PtHfS4 in P2/m by r2SCAN+D3(BJ) -> lattice constant a 5.777 Å, b lattice parameter 3.589 Å, c 5.928 Å, theoretical density 6.782 g/cc, average nearest-neighbor distance ⟨dNN⟩ 2.437 Å, lattice parameter β (conventional cell) 91.69 degrees
GeSSe, isolated sheet by DFT-PBE -> ionization potential (IP) 5.45 eV
AlInN2 in P3m1 by DFT (LDA) -> CBM effective mass 0.13 m₀
zinc-blende ZnS in F-43m, +0.75% uniaxial strain along [111] by Stillinger-Weber (force field) -> volume per atom 19.8 Å3/atom [measured: unstrained ZnS (F-43m): volume 19.84 Å³/atom (diffraction)]
SrCsBr3 in Pnma, -2.25% axial strain in the [010] direction by DFT-PBE -> CBM effective mass 0.34 m₀
GaInN2 in Pmn21, +2% axial strain in the [010] direction by DFT-PBE -> lattice constant a 3.364 Å, b lattice parameter 6.064 Å, c 5.453 Å, theoretical density 6.345 g/cc, average nearest-neighbor distance ⟨dNN⟩ 2.024 Å, shortest Ga nearest-neighbour distance 1.964 Å
AlIn2As2Sb in P3m1, pressurized to 6 GPa by DFT-PBEsol -> lowest optical-branch frequency at the BZ center (negative for an imaginary mode) 19.28 cm^-1
TaTiO4 in P-4m2, lattice fixed to that of ScTaO4 by DFT (LDA) -> calculated band gap 0.00 eV
Ge3Si3N8 in P-6, (0001) biaxial strain, ε = +1.5% by PET-MAD-S 1.6+D3(BJ) (machine-learned potential) -> strain energy Es 7.269 meV atom⁻¹, mean in-plane stress σ∥ (positive = tensile) 6.895 GPa
α-NaS by PET-OMAD-S+D3(BJ) (machine-learned potential) -> volume per atom 20.8 Å3/atom [measured: NaS (R-3m): volume 26.23 Å³/atom (diffraction)]
B2 CoFe in Pm-3m, -3% biaxial strain in the (001) plane, other dimensions held by DFT-PBE -> DOS within ~0.2 eV of EF 0.764 states/eV per atom, ⟨vF⟩ 3.691 10⁵ m/s, near-EF spin polarization -61.31 %, highest spin moment of any atom 2.633 Bohr magnetons [measured: unstrained CoFe (Pm-3m): ordered moment 2.9 μB (for Fe, ordered alloy, neutron diffraction and magnetometer)]
VAlS4 in I-4 by DFT-PBEsol -> directionally averaged hole effective mass (harmonic mean) 0.801 m₀
AgNi in R-3m by DFT-PBE -> formation enthalpy 0.31 eV per atom
NbTi2N3 in Immm, (001) biaxial strain, ε = +0.75% by DFT (r2SCAN) -> maximum distance from Nb to its first-shell neighbors 2.202 Å, lattice strain Δd/d0 of the (001) planes -0.557 %
VMg3O4 in Pm-3m by DFT (r2SCAN) -> volume per atom 9.5 Å3/atom
SnTiSe2Te2, isolated sheet by DFT-PBE -> DOS within ~0.2 eV of EF 0.329 states/eV per atom